Calculated properties

AuGeAs2 (space group C2/m), at 10 GPa
functional: r2SCAN meta-GGA
average DOS within approximately ±0.2 eV of the Fermi level: 0.311 states/eV per atom
mean Fermi speed: 9.956 10⁵ m/s

Rb2LiIrI4Br2 (space group C2/m)
functional: HSE06 hybrid DFT
remark: doubtful: it includes the strain energy of another functional's geometry
mixing enthalpy with respect to P-3m1 Rb2LiIrBr6 and P-3m1 Rb2LiIrI6: 0.288 meV per atom

Al2CrN3 (space group C2/m)
functional: HSE06 hybrid DFT
net magnetization: 0.00 μ_B/atom

BaCuSn3 (space group I4mm), under biaxial strain of +1% in the (100) plane
functional: DFT (PBEsol)
average DOS within approximately ±0.2 eV of the Fermi level: 0.266 states/eV per atom
elastic strain energy: 1.299 meV per atom
half-trace of the in-plane stress tensor (compression negative): 0.698 GPa

BMgN3Sr2 (space group P4/mmm)
functional: DFT (PBEsol)
lowest Γ-point phonon frequency excluding acoustic modes (imaginary reported as negative): -186.6 cm-1

bismuth oxytelluride (Bi2O2Te) (space group I4/mmm), under biaxial strain of -0.8% in the (110) plane
functional: r2SCAN meta-GGA
lattice strain perpendicular to the (110) planes: 0.485 %

ordered MgS0.2Se0.6Te0.2 (space group R3m)
functional: SevenNet-l3i5 (machine-learned potential)
C44: 15.81 GPa
polycrystalline Poisson's ratio ν (Hill average): 0.313
v_L (polycrystal): 4.622 km s⁻¹
isotropic aggregate V_S: 2.410 km s⁻¹
Θ_D (elastic): 265.8 K

FK2NbO3 (space group I4mm)
functional: RPA@r²SCAN
ΔE_f: -2.75 eV/atom

cadmium telluride (CdTe), uniaxial strain ∥ [110]: +1.5%
functional: DFT-LDA
calculated band-gap energy: 0.63 eV
experiment: unstrained CdTe (F-43m): band gap 1.44 eV

Fe2GaMoN (space group P4/mmm)
functional: r²SCAN+rVV10
remark: doubtful: it includes the strain energy of another functional's geometry
ΔE_f: -0.22 eV/atom

scheelite scandium vanadate, under biaxial strain of +1.5% in the (001) plane
functional: r²SCANh
calculated band-gap energy: 3.69 eV
experiment: unstrained ScVO4 (I41/amd): optical gap 3.49 eV (77 K, lowest band of the luminescence excitation spectrum)

NbTa2W3 (space group P-3m1)
functional: PET-OMat-S (machine-learned potential)
remark: without LO-TO splitting
ω_max(Γ): 226 cm-1

3R-MoSSe (space group R3m), +1.5% biaxial strain in the (0001) plane
functional: GFN1-xTB (tight binding)
remark: doubtful: it relaxed to a cell whose proportions differ from the given one's by over 8%
elastic strain energy: 4.431 meV per atom
half-trace of the in-plane stress tensor (compression negative): 2.451 GPa

AlCuRh2 (space group Fm-3m)
functional: HSE06 hybrid DFT
mean atomic volume: 12.9 Å³ per atom

BiInTe2 (space group R3m)
functional: WC
calculated E_g^dir: 0.549 eV

AlTiZn (space group P-6m2)
functional: HSE06 hybrid DFT
Θ_D (elastic): 555.5 K